Calculated properties

## TaW2 (001) surface [Fmmm, #69], 13.6 Å thick film
r2SCAN results
remark: doubtful: it includes the strain energy of another functional's geometry
specific surface energy: 3.51 J m⁻²

## PtCu3 [Pm-3m]
EAM (force field) results
Hill shear modulus: 51.69 GPa
Young's modulus (Voigt–Reuss–Hill average): 140.2 GPa
single-crystal elastic constant C11: 196.3 GPa
single-crystal elastic constant C12: 146.4 GPa
single-crystal elastic constant C44: 83.77 GPa

## Zn2Sc3GaO8 [R-3m, #166]
MACE-MPA-0+D3(BJ) (machine-learned potential) results
Hill shear modulus: 71.64 GPa
Young's modulus (Voigt–Reuss–Hill average): 188.8 GPa
highest Γ-point phonon frequency of the simulation cell: 631.0 cm-1
energy relative to the composition-weighted average of ZnGa2O4 and ZnSc2O4 in their Fd-3m forms: 22.87 meV per atom
Hill-averaged Poisson ratio: 0.318
longitudinal wave speed c_L in a polycrystal: 7.555 km s⁻¹

## beta-indium monoselenide, two-dimensional (2D) nanosheet, 1-layer
PBE+D4 results
calculated lowest direct band-gap energy E_dir: 1.677 eV
experiment: InSe (P63/mmc): band gap = 1.34 eV (as the energy of the lowest free exciton, at 17 K, by optical absorption, on a single crystal)

## MoSeTe [P63mc], sheet, 1 layer
PBE+D3(BJ) results
energy of cleavage: 0.62 J m⁻²

## In4AlGaAs6 [Cm, #8], V_As⁰ (site 3 of 4), vs. pure elements, 36 atoms/cell
PBEsol results
E_form: 2.34 eV

## Sr4AlTaO8 [C2/m, #12], N_O (next to 1 Ta), x_N = 12.5%
PBEsol results
net magnetic moment of the simulation cell (spin only): 1 μ_B
largest single-site spin moment (m_max): 0.560 μ_B

## LiY3S3Se2 [P-62m]
LDA results
formation energy from the elements: -1.50 eV per atom

## alpha-molybdenum ditelluride
GLLB-SC results
conduction-band effective mass: 0.53 m_0

## InS [P63/mmc], sheet, 2 layers
HSE06@PBE results
calculated E_gap: 2.10 eV
experiment: bulk InS (Pnnm): band gap = 1.9 eV (single crystal, 300 K, optical measurements)

## TiSn2S3Se3 [R3], sheet, 1 layer
LDA results
remark: doubtful: it includes the strain energy of another functional's geometry
formation energy from the elements: -0.63 eV per atom

## silicon carbide (SiC) [P6_3mc, #186], at a (0001) biaxial strain of +3.6%
GFN1-xTB (tight binding) results
calculated width of the largest electronic gap close to E_F: 2.437 eV
calculated highest occupied to lowest unoccupied eigenvalue gap: 2.437 eV
experiment: unstrained SiC (4H, P63mc): band gap = 3.23 eV (indirect)

## BiTaTe4 [Pmn21], (100) surface, 3.9 Å film
PW91 results
remark: doubtful: it includes the strain energy of another functional's geometry
specific surface energy: 0.13 J m⁻²

## AgCuAl2 [P4mm], (110) surface, 5.9 Å film
PBE+D3 results
N(E) within ~0.2 eV of E_F: 0.364 states/eV per atom

## BiSbSe3 [R3m], sheet, 2 layers
PBE+D3(BJ) results
remark: doubtful
ionization energy: 5.40 eV

## ScInN2, (110) film, about 9 Å thick ({100} on the underlying cubic axes)
PBEsol results
electron affinity: 3.79 eV

## CoSBr [Pmmn, #59], two-dimensional (2D) nanosheet, 2-layer stack
r2SCAN results
electron affinity: 6.01 eV

## Sn4Ge9Si3 [P3m1, #156]
GFN1-xTB (tight binding) results
compression modulus: 63 GPa

## MgZn2O3 [Cmc2_1, #36], N_O (next to 2 Mg and 2 Zn), x_N = 16.7%
revTPSS results
net magnetic moment of the simulation cell (spin only): 1 μ_B
largest single-site spin moment (m_max): 0.464 μ_B

## Al2PAs [R-3m, #166]
r2SCAN results
N(E) within ~0.4 eV of E_F: 0.285 states/eV per atom

## Fe2Co3Ni3 [P-4m2], neutral H interstitial, 32-atom cell
LDA results
remark: doubtful
N(E) within ~0.4 eV of E_F: 0.968 states/eV per atom

## Sn2ZrPtS8, two-dimensional (2D) nanosheet
PBEsol results
remark: doubtful
direction-averaged hole mass m_h (harmonic mean): 0.897 m_0

## Bi2Br3I3 [Cm, #8], two-dimensional (2D) nanosheet, 1-layer
PBE results
remark: doubtful
direction-averaged hole mass m_h (harmonic mean): 2.420 m_0

## FeNi2 [P2/m], (001) surface, 6.0 Å film
PBEsol results
calculated E_gap: 0.00 eV

## L12 PtAu3
PET-OMAD-S (machine-learned potential) results
V/N: 16.4 Å3/atom

## Cd2Zn3O5 [Cm, #8], Cl_O (site 2 of 5), substitution level 1/15
WC results
calculated highest occupied to lowest unoccupied eigenvalue gap: 0.000 eV

## Ba2TiNbS6 [P-3m1, #164]
r2SCAN results
remark: doubtful: the cell and its end members may not have kept one structure
energy relative to the composition-weighted average of BaTiS3 and BaNbS3 in their P63/mmc forms: -20.64 meV per atom

## Si6SnGe5 [P31m, #157]
PET-OMat-S (machine-learned potential) results
formation energy from the elements: 0.05 eV per atom

## hafnium carbide (HfC) [I4/mmm, #139], F_C, doped at 1 in 16, biaxially strained by +1% in the (001) plane
PBE results
N(E) within ~0.4 eV of E_F: 0.186 states/eV per atom

## lonsdaleite (carbon) [P6_3/mmc, #194], (10-10)-oriented surface, d_slab = 4.4 Å, hydrogen termination
non-SCC DFTB+LJ (tight binding) results
calculated E_gap: 8.68 eV
experiment: bulk C (diamond, Fd-3m): band gap = 5.5 eV (300 K)

## B1 gallium nitride (001) surface, 10.7 Å thick film
PBE results
workfunction: 4.70 eV
experiment: GaN (P63mc): work function = 4.1 eV

## SiO2 [C2221], (110) surface, 4.3 Å film
PBE results
remark: doubtful: it includes the strain energy of another functional's geometry
specific surface energy: 0.56 J m⁻²
experiment: SiO2 (phase not stated): mean surface energy = 0.287 J/m²